Simulation summary

BiSeBr, As substituting for Se in a sheet, 1 in 12
functional: r²SCAN
lattice constant a: 4.156 Å
vertical distance between the top and bottom atoms: 3.496 Å
average nearest-neighbor distance at the 3-coordinate dopant site: 2.810 Å
ΔA$_{atom}$/A$_{atom}$: 0.061 %

Ni2CuAl (space group I-4m2)
functional: SevenNet-l3i5 (machine-learned potential)
heat of formation: -0.4 eV atom⁻¹
observed: Ni2CuAl (alloy, Pm-3m): formation enthalpy = -155.6 kJ/mol (high-temperature direct reaction calorimetry)

(11-20)-oriented trigonal Sc$_3$Sb$_2$S surface (space group P-3m1, trigonal), thickness t = 7.8 Å
functional: SevenNet-l3i5 (machine-learned potential)
γ$_{surf}$: 0.9 J m-2

(010)-oriented orthorhombic NaCs$_3$Te$_4$ surface (space group Immm, orthorhombic), thickness t = 6.5 Å
functional: HSE06
ionization energy: 3.4 eV

rhombohedral Bi$_2$CuFeO$_6$ (space group R3, rhombohedral)
functional: PBEsol+DMFT
remark: not the ground state
maximum long-time d-shell magnetic moment in the paramagnetic phase: 4.008 Bohr magnetons
max. instantaneous d moment: 4.142 Bohr magnetons

(11-20)-oriented rhombohedral Au$_3$Sb$_2$ surface (space group R-3m, rhombohedral), thickness t = 4.0 Å
functional: rev-vdW-DF2
density of electronic states g(E) within roughly 0.2 eV on either side of the Fermi level: 0.491 states/eV per atom

InGaS3 (space group P61), Cd substituting for In, 1 in 6
functional: r2SCAN+rVV10
substitution energy: 1.6 eV

(100)-oriented tetragonal Bi$_2$CoLa$_4$ surface (space group I4/mmm, tetragonal), thickness t = 7.4 Å
functional: r²SCAN
vacuum work function: 3.0 eV

monoclinic CoBaSeSO$_8$ (space group Cm, monoclinic)
functional: GGA-PBEsol
heat of formation: -1.5 eV atom⁻¹

ZrTiFe2Ir2Al2 (space group P-4m2)
functional: GGA-PBEsol
calculated HOMO-LUMO energy gap ΔE$_{HL}$: 0.155 eV

triclinic AlGa$_7$N$_5$As$_3$ (space group P1, triclinic), Cd$_\text{Ga}$ defect (site 7 of 7), 1-in-14 replacement
functional: r²SCAN
lattice constant a: 3.460 Å
lattice parameter b: 6.023 Å
lattice parameter c: 12.19 Å
average nearest-neighbor distance at the 3-coordinate dopant site: 2.295 Å
change in cell volume per atom: 1.450 %

tetragonal Al$_2$NaKSi$_2$ (space group P4mm, tetragonal), V$_\text{Na}$ (q = 0) defect, 48-atom host supercell
functional: AM05
remark: doubtful
total magnetic moment per cell: 0.478 Bohr magnetons
highest spin moment of any atom: 0.022 Bohr magnetons